DFT results

## tetragonal SrMoO4
DFT-HSE06 results
theoretical energy gap: 5.40 eV

## KNiO6I in P312, +1.2% uniaxial strain along [0001]
RS-DDH results
theoretical energy gap: 3.60 eV

## ZnTe in P4_2/mnm
DFT (LDA) results
theoretical energy gap: 1.21 eV
observed: ZnTe (sphalerite, F-43m): band gap 2.2 eV

## Si5Ge6C in P3m1
MS2 results
theoretical energy gap: 0.00 eV

## H2TaNbO6 in R3
GW (G0W0@r2SCAN) results
theoretical energy gap: 3.55 eV

## ScCuHf2N4 in Cmcm
HISS results
theoretical energy gap: 1.46 eV

## BaIrGeO6 in P312, under biaxial strain of +2% in the (0001) plane, other dimensions fixed
DFT-HSE06 results
remark: doubtful
theoretical energy gap: 1.06 eV

## CrCo2Ir2ZnGa2 in P4mm
DFT-r2SCAN results
theoretical energy gap: 0.00 eV

## SiSSe in P2_1/c, +2% [001] uniaxial strain
DFT (LDA) results
theoretical energy gap: 2.31 eV

## BiPSe3 in P2_1/m, in the BiAsSe3 lattice
GW (G0W0@r2SCAN) results
theoretical energy gap: 0.73 eV

## Na2Bi2O2SSe in Cmm2, ordered Cmm2 structure
DFT-HSE06 results
theoretical energy gap: 1.82 eV

## Au7Ni2 in P-31m, -0.5% [1-100] uniaxial strain
DFT-HSE06 results
theoretical energy gap: 0.00 eV

## Ba2ZrTiO6 in P4/mmm
DD-r2SCANH results
theoretical energy gap: 3.67 eV
observed: Ba2ZrTiO6 (alloy, Pm-3m): band gap 3.3 eV (diffuse reflectance)

## Pt3SSe3Te2 in Cm, ε_biax = -1% in the (001) plane
DFT-HSE06 results
theoretical energy gap: 0.00 eV

## BeCd3S4 in I-42m, under uniaxial strain of +2% in the [110] direction, other dimensions fixed
DFT-HSE06 results
theoretical energy gap: 2.62 eV

## zinc-blende CdSe, under uniaxial strain of +2.25% in the [111] direction, other dimensions fixed
DD-RSH-CAM results
theoretical energy gap: 1.44 eV
observed: unstrained CdSe (sphalerite, F-43m): band gap 1.7 eV (300 K, direct)

## In6TeSe2S3 in P3m1
SCAN0 results
theoretical energy gap: 1.50 eV

## C12H12Br2Cl2CuN2 in P-1
N12-SX results
theoretical energy gap: 2.97 eV

## HfTi3P2 in I4mm
DFT-HSE06 results
theoretical energy gap: 0.00 eV

## CaZrO3 in R-3c
DFT-HSE06 results
theoretical energy gap: 5.56 eV

## Zn6Te5Se in C2/m
DFT-PBEsol results
theoretical energy gap: 0.00 eV

## BiN2F5 in Immm, under biaxial strain of +3% in the (100) plane, other dimensions fixed
evGW0@r2SCAN results
theoretical energy gap: 7.35 eV

## C10H16N2O3Se4 in C2/c
rVV10 results
theoretical energy gap: 2.33 eV

## Sr2PdO3 in Immm
DFT-HSE06 results
theoretical energy gap: 2.02 eV

## KNaSrCaI6 in R3
AM05 results
theoretical energy gap: 4.37 eV

## La3AgO6 in P2/m
DFT-HSE06 results
theoretical energy gap: 2.40 eV

## Au3InSb2 in Cmcm, +2% uniaxial strain along [100]
DFT-HSE06 results
theoretical energy gap: 0.00 eV

## Ba2In2P2O in I4/mmm
BLYP results
theoretical energy gap: 0.00 eV

## ScAl3N4 in R3m, ε_biax = -1.5% in the (11-20) plane
DD-r2SCANH results
theoretical energy gap: 4.83 eV

## Zr2Hf2PtSe10 in P3m1, +1.5% [11-20] uniaxial strain
r2SCAN+rVV10 results
theoretical energy gap: 0.35 eV

## InHgGaF6 in P312
DFT-HSE06 results
theoretical energy gap: 2.04 eV

## HfMn2As2 in I4/mmm
rSCAN results
theoretical energy gap: 0.00 eV